First-principles data

r²SCAN+rVV10 run on Cu3HgO6H6Cl2 (#166) finished: net magnetic moment μ = 0.00 Bohr magnetons per atom
r²SCAN+D4 run on PCl3 (Pnma) finished: mass per unit volume = 2.02 g/cm^3, ΔE vs. competing phases = -98 meV per atom
DFT-r2SCAN run on K2BeS2 (Ibam) finished: formation enthalpy = -1.34 eV atom⁻¹
r²SCAN+rVV10 run on Pb2AgBS4 (#121) finished: volume = 20.6 A^3/atom
DFT-r2SCAN run on Ga7Ni9 (#139) finished: volume = 11.8 A^3/atom
HSE06, on the structure from r²SCAN run on NaB2CN (#51) finished: high-frequency dielectric constant (HSE06) = 4.50
DFT-PBE run on Ni3Ga7 (Im-3m) finished: net magnetic moment μ = 0.00 Bohr magnetons per atom
DFT-r2SCAN run on Ti3Fe4Pd2Ga3 (P-3m1) finished: volume = 13.5 A^3/atom
DFT-r2SCAN run on TaAgBa2O6 (#139) finished: volume = 14.3 A^3/atom
DFT-r2SCAN run on AuBa2 (#225) finished: net magnetic moment μ = 0.00 Bohr magnetons per atom
DFT-r2SCAN run on TlMg4Sb3 (#123) finished: calculated bandgap energy = 0.38 eV
DFT-r2SCAN run on AgGaI4 (I-4) finished: calculated Eg^dir = 2.83 eV
DFT-r2SCAN run on Ca2NI (#194) finished: formation enthalpy = -1.38 eV atom⁻¹
r²SCAN+U run on PbNi(SeO3)2 (Cmc21) finished: highest magnetic moment on any atom = 1.71 Bohr magnetons, μ0M = 0.00 T, energy by which FM order is favored over the best competing order = -2 meV per magnetic atom
r²SCAN+U run on AuCoCs2F6 (#139) finished: mass per unit volume = 6.05 g/cm^3
the Bethe-Salpeter equation (on r²SCAN's bands) run on sodium hexafluorohafnate(IV) (#146) finished: lowest singlet exciton binding energy from the Bethe–Salpeter equation = 3.541 eV, first bright exciton energy above S1 = 383 meV, total oscillator strength of the lowest bright exciton = 0.13 per nm³, singlet–triplet exchange splitting of the lowest exciton = 304.0 meV
r²SCAN+U run on FeMnO3 (#5) finished: mass per unit volume = 5.19 g/cm^3, ΔE vs. competing phases = 41 meV per atom; vs observed: FeMnO3 (bixbyite, Ia-3): density = 5.032 g/cm³ (X-ray)
r²SCAN+rVV10 run on mercury thioindate thiospinel finished: negative of the reaction energy for O2 uptake = 3.98 eV per molecule, gravimetric O2 uptake in the first step = 34.4 %
DFT-r2SCAN run on MnMgKSb2 (#119) finished: volume = 29.2 A^3/atom
DFT-PBE run on InNaK2As2 (#72) finished: mass per unit volume = 3.34 g/cm^3, ΔE vs. competing phases = -43 meV per atom, atomisation energy per atom = 2.35 eV atom⁻¹; vs observed: InNaK2As2 (orthorhombic): density = 3.461 g/cm³ (calculated from X-ray cell)
DFT-PBEsol run on beta-copper diarsenate finished: net magnetic moment μ = 0.00 Bohr magnetons per atom
DFT-r2SCAN run on HgNi (#221) finished: volume = 15.1 A^3/atom; vs observed: HgNi (P4/mmm): volume = 13.98 Å³/atom (diffraction)
DFT-HSE06 run on WNiCsBr6 (#216) finished: calculated Eg^dir = 0.68 eV
DFT-r2SCAN run on CsTl4 (I4/mmm) finished: formation enthalpy = -0.12 eV atom⁻¹
r²SCAN+rVV10 run on ReCl5 (C2/c) finished: highest magnetic moment on any atom = 1.07 Bohr magnetons, μ0M = 0.00 T, energy by which FM order is favored over the best competing order = -4 meV per magnetic atom
r²SCAN+rVV10 with independent particles and r²SCAN+rVV10's gap, at long wavelengths run on tetragonal bismuth(III) oxyiodide (#129), gap: own, wavelength: 450, thickness: 500 finished: zero-frequency IPA refractive index n(0) = 2.74, static birefringence Δn (IPA) = 0.248
r²SCAN+U, with Eu²⁺ and U = 5 eV run on Eu2BrF3 (#164) finished: lowest-lying empty 4f level position calculated with r2SCAN + Hubbard U = 13.3 eV, position of the highest occupied 4f level (r2SCAN+U) = 2.7 eV
DFT-r2SCAN run on CaCu(CO3)2 (P-1) finished: volume = 10.8 A^3/atom
spin-polarised G0W0 from HSE06 run on KZnCrO3 (R3m), start: HSE06 finished: separation between the conduction band edge and the lowest unoccupied d level in G₀W₀ starting from HSE06 = 0.50 eV
DFT-r2SCAN run on LuLiO2 (#62) finished: volume = 11.7 A^3/atom
r²SCAN+rVV10 run on SnCa3N (#221) finished: highest magnetic moment on any atom = 0.20 Bohr magnetons, μ0M = 0.04 T, absolute value of the spin polarization at EF = 34 %, energy by which FM order is favored over the best competing order = 7 meV per magnetic atom
DFT-r2SCAN run on CoLuGd2S6 (#14) finished: calculated Eg^dir = 0.92 eV